{"formula": "Na8SrCaFe6(PO4)8", "sg": "P-1", "xc": "r2SCAN+U", "crystallographic density Dx [g/cc]": 3.55, "formation energy ΔEcp relative to the most competing phases [meV atom⁻¹]": 24}
{"formula": "F15 Hf2 Lu1 Zn2", "sg": "#161", "xc": "PBE0", "εs": 6.3}
{"formula": "SrCaCo2N2", "sg": "P-4m2", "xc": "HSE06", "calculated minimum vertical gap between the valence and conduction bands [eV]": 0.67}
{"formula": "Hf1 O4 Pt1", "sg": "#10", "xc": "r2SCAN", "absolute ratio of negative- to positive-Grüneisen mode contributions to thermal expansion at 300 K, calculated with r²SCAN [%]": 16, "direction-averaged CLTE at 300 K (full QHA with r2SCAN) [ppm/K]": 3.4}
{"formula": "ordered RbNaSnSbBr0.5Cl0.5", "sg": "#160", "case": "temperature: 600, bands: hse06, carriers: electrons, doping: 19", "xc": "strained cells' levels (r2SCAN, without spin-orbit coupling)", "deformation potential constant E1 for electrons [eV]": 2.1}
{"formula": "Mo1 Si1 V2", "sg": "#131", "case": "(102) slab", "xc": "r2SCAN", "surface formation energy [J m-2]": 2.76}
{"formula": "B1 N1", "sg": "#44", "expt.": "B1 N1 (hexagonal layered (h-B1 N1), P63/mmc): linear thermal expansion coefficient 38 10⁻⁶/K (along c, 300 K, synchrotron x-ray diffraction)", "xc": "a learned potential, quasi-harmonic to first order, on a structure that the potential relaxed and DFT didn't", "axial thermal expansivity (1/c)(dc/dT) at 300 K from an ML potential [ppm/K]": 2.2}
{"formula": "O8 W3 Zn2", "sg": "#186", "xc": "HSE06", "atomic volume [Å^3/atom]": 11.1}
{"formula": "Al1 N1 O1 Zn1", "sg": "#24", "xc": "r2SCANh, of the electrons alone, at long wavelengths", "birefringence": 0.017, "optical refractive index": 2.013}
{"formula": "ordered In0.5Ga0.5N", "sg": "#26", "case": "temperature: 300", "xc": "Boltzmann equation in r2SCAN+rVV10", "average lattice thermal conductivity at 300 K (r2SCAN+rVV10) [W m⁻¹ K⁻¹]": 73.5, "lowest directional κL at 300 K (r2SCAN, phonon BTE) [W m⁻¹ K⁻¹]": 62.52, "highest-to-lowest directional ratio of lattice thermal conductivity κl at 300 K obtained by solving the BTE with r2SCAN force constants": 1.42, "mean fractional phonon linewidth at T = 300 K from r²SCAN Boltzmann transport calculations [%]": 0.27, "off-diagonal share of the lattice thermal conductivity at 300 K from r2SCAN Boltzmann transport [%]": 0.08}
{"formula": "Hf1 P1 S2 Sc1", "sg": "#156", "case": "(0001) slab", "xc": "r2SCAN", "remark": "may be polar", "surface formation energy [J m-2]": 0.05}
{"formula": "Pb5 Po2 Te2", "sg": "#129", "xc": "r2SCAN, from the optical spectrum", "Drude plasma energy ħω_p [eV]": 1.89}
{"formula": "SrAlGeBO6", "sg": "P21/c", "xc": "r2SCAN", "bulk modulus B0 [GPa]": 164}
{"formula": "ordered Mg0.2Hg0.8S", "sg": "#119", "xc": "r2SCAN+rVV10", "εs": 17.1}
{"formula": "As3 Ba4 O12 Rb1", "sg": "#173", "xc": "r2SCAN0", "clamped-ion dielectric permittivity ε(∞)": 2.62, "lowest optical phonon frequency at Γ [cm^-1]": -37, "highest optical phonon frequency for q → 0 including the nonanalytic term [cm^-1]": 905}
{"formula": "Cu2 Mg1 S3", "sg": "#9", "xc": "r2SCAN", "bulk modulus B0 [GPa]": 77}
{"formula": "BaSrPH", "sg": "P21/c", "case": "(102) surface", "xc": "r2SCAN+rVV10", "surface formation energy [J m-2]": 0.61}
{"formula": "Bi1 O3 Rb1", "sg": "#221", "xc": "r2SCAN", "crystallographic density Dx [g/cc]": 7.43, "crystal binding energy relative to isolated atoms [eV atom⁻¹]": 3.49, "DOS at EF [per eV per atom]": 0.45}
{"formula": "S1 Tl2", "sg": "#164", "expt.": "volume 28.71 Å³/atom (diffraction)", "xc": "HSE06+D3", "atomic volume [Å^3/atom]": 29.0}
{"formula": "Au3 Co1", "sg": "#187", "xc": "r2SCAN", "crystallographic density Dx [g/cc]": 16.57, "crystal binding energy relative to isolated atoms [eV atom⁻¹]": 3.60, "DOS at EF [per eV per atom]": 0.432}
{"formula": "Ca8Cr3RhV4O24", "sg": "P-1", "xc": "r2SCAN", "remark": "the magnetic order is undecided", "maximum atomic magnetic moment μ_max [μ_B]": 2.21, "saturation magnetisation μ_0M_s [T]": 0.08, "energetic preference for ferromagnetism over the lowest-lying alternative ordering [meV per magnetic atom]": -37}
{"formula": "NaAg3Bi2Ni4V6O24", "sg": "C2/c", "xc": "r2SCAN+U", "bulk modulus B0 [GPa]": 116}
{"formula": "B1 O3 Rh1", "sg": "#182", "case": "(10-12) slab", "xc": "r2SCAN", "surface formation energy [J m-2]": 1.57}
{"formula": "rock-salt SnAs", "xc": "r2SCAN+rVV10, for the best-conducting or the mean polarisation", "remark": "above a zero of ε1 at 1.33 eV that is too damped to count", "energy ħω_pl of the lowest plasma resonance (highest-conductivity or mean polarisation) [eV]": 16.16}